First-principles data

the aluminum indium gallium nitride Al2InGa3N6 [P31m, trigonal] was studied in PBEsol, where its vt (polycrystal) equals 4.260 km/s and its elastic Debye temperature θD equals 622.9 K. Within PBEsol+D3(BJ), a neutral missing Sb atom in BiSbS3 [P-1, triclinic] (30-atom supercell) is found to have a theoretical largest eigenvalue gap in the neighborhood of the Fermi level of 0.699 eV and a theoretical E_gap (HOMO-LUMO) of 0.000 eV. Within r2SCAN, the (10-10) surface of C14 TaCo2 [P63/mmc] (8.1 Å film) is found to have a surface energy σ of 3.01 J/m^2. Ga5P3NAs [Cm] was studied in PBE, where its formation energy referenced to the Cm phases of Ga5P4As and Ga5N4As equals 57.85 meV/atom. The (10-10) surface of 2H-aluminum phosphide (6.7 Å thick film) was studied in BLYP, where its E_vac − E_CBM equals 3.58 eV. The (110) surface of intermetallic WMo3 [P4/mmm, tetragonal] (8.9 Å thick film) was studied in PET-OMat-S (machine-learned potential), where its surface energy σ equals 2.89 J/m^2. Within rev-vdW-DF2, PtSnSSe3 [Pm, monoclinic] is found to have a theoretical E_gap (HOMO-LUMO) of 0.156 eV. Within PBE, intermetallic AuCuSn2 [P-6m2, hexagonal] is found to have an a-axis length of 4.310 Å and a c of 10.70 Å. Within PBE, Rh3Te4 [C2/m] (remark: doubtful: it includes the strain energy of another functional's geometry) is found to have an E_form of -0.30 eV/atom. A sheet of NbSSe [R3m] (1 layer) was studied in LDA (remark: doubtful), where its workfunction equals 6.04 eV. Within LDA, a (11-20) film of CdS (about 8 Å thick, with Te for the outermost S) is found to have an E_vac − E_CBM of 4.08 eV. The (110) surface of Ge3Sn [C2/m] (11.9 Å film, hydrogen-capped) was studied in WC, where its theoretical minimum direct energy gap equals 0.473 eV. Within PBEsol, the (001) surface of NbIrSi [Pnma] (3.6 Å film) is found to have an average nearest-neighbor distance ⟨dNN⟩ of 2.438 Å, a geometric slab thickness excluding atomic radii of 2.285 Å and a minimum distance between any two atoms of 2.328 Å. Experimentally, AlF3 (R-3c) has a band gap of 11.0 eV (approximate value). AlF3 [Pm-3m] was studied in HSE06@PBE, where its theoretical largest eigenvalue gap in the neighborhood of the Fermi level equals 9.994 eV and its theoretical E_gap (HOMO-LUMO) equals 9.994 eV. Within PET-OMat-S (machine-learned potential), the (010) surface of intermetallic TiW [Cmmm, orthorhombic] (4.5 Å thick film) is found to have a surface energy σ of 2.23 J/m^2. Within HSE06, a (001) film of HfZrO4 (about 7 Å thick ({100} on the underlying tetragonal axes)) is found to have a theoretical minimum direct energy gap of 5.270 eV. In experiments on Mo2S3Se (alloy, P63/mmc), the optical gap is 1.79 eV (1 layer, photoluminescence). A neutral missing S atom (site 1 of 3) in Mo2S3Se [P-3m1, trigonal] (36-atom supercell) was studied in B3LYP, where its theoretical largest eigenvalue gap in the neighborhood of the Fermi level equals 0.712 eV and its theoretical E_gap (HOMO-LUMO) equals 0.712 eV. Measurements on Cu2O (cuprite, Pn-3m) find an electron affinity of 3.3 eV (approximate). The (111) surface of cuprite cuprous oxide (4.9 Å thick film) was studied in HSE06, where its E_vac − E_CBM equals 3.93 eV. RbReO4 (rubidium perrhenate) [C2/c, monoclinic] was studied in HSEsol (remark: doubtful: the result may owe much to the strain of another method's geometry), where its theoretical largest eigenvalue gap in the neighborhood of the Fermi level equals 5.452 eV and its theoretical E_gap (HOMO-LUMO) equals 5.452 eV. Within HSE03, the (11-20) surface of B2NP [R3m, rhombohedral] (7.2 Å thick film) is found to have an ionization potential (IP) of 5.35 eV. the yttrium aluminum nitride YAl4N5 [I4/m, tetragonal] was studied in SevenNet-0 (machine-learned potential), where its V/N equals 9.9 A^3/atom. A two-dimensional (2D) nanosheet of MoSSe [Cm, monoclinic] (1 monolayer) was studied in r2SCAN+D3(BJ), where its E_vac − E_CBM equals 4.15 eV. Within PBEsol, Hf2SnSiO8 [Pm, monoclinic] is found to have a ρ of 7.829 g/cm3, an average nearest-neighbor distance ⟨dNN⟩ of 1.946 Å, an a-axis length of 4.630 Å, a unit-cell parameter b of 3.101 Å, a c of 9.334 Å and a ∠(a, c) of the conventional cell of 91.13 °. Within PBEsol0, Al4SbAs2P [P-42m, tetragonal] (remark: doubtful: it includes the strain energy of another functional's geometry) is found to have a formation energy referenced to the P-43m phases of Al4As3P and Al4Sb3P of 21.89 meV/atom. Experimentally, bulk GaN (cubic, F-43m) has a band gap of 3.3 eV. The (110) surface of zincblende gallium nitride (11.3 Å thick film) was studied in r2SCAN, where its theoretical energy band gap equals 1.77 eV. the hafnium titanium vanadium oxide HfTiV2O8 [P1, triclinic] was studied in PBE, where its electronic density of states near the Fermi level (within about 0.4 eV) equals 0.323 states/eV per atom, its spin polarisation near the Fermi level equals 96.05 % and its largest atomic spin magnetic moment equals 0.986 μ_B. Within PBE, a neutral missing Hf atom in hafnium cobalt nickel silicide HfCoNiSi2 [I-4m2, tetragonal] (25-atom cell, chemical potentials of the pure elements) is found to have a defect formation enthalpy ΔHf of 3.57 eV. A neutral S vacancy in a sheet of HfS2 (36-atom cell) was studied in PBE, where its separation of the outermost nuclei along the surface normal equals 3.116 Å, its mean outward NN displacement Δr around the defect equals 0.395 Å and its largest displacement of a host atom equals 0.395 Å. Within PBEsol, the (110) surface of half-Heusler FeTaSb (18.9 Å thick film) (remark: doubtful) is found to have a workfunction of 4.28 eV. The (11-20) surface of manganese zinc selenide MnZn4Se5 [R3m, rhombohedral] (4.1 Å thick film) was studied in AM05 (remark: doubtful: it includes the strain energy of another functional's geometry), where its surface energy σ equals 0.37 J/m^2. Within PBE0, Sc2CSe [R3m] is found to have a theoretical energy band gap of 2.19 eV. Within AM05, InCu2Sb [P-6m2] is found to have an electronic density of states near the Fermi level (within about 0.2 eV) of 0.292 states/eV per atom, an average vF of 10.31 10⁵ m/s, an arithmetic mean of the Voigt and Reuss shear moduli of 30.80 GPa, a Hill-averaged Young's modulus of 82.61 GPa, an elastic stiffness constant C11 of 116.6 GPa and an elastic stiffness constant C12 of 86.72 GPa.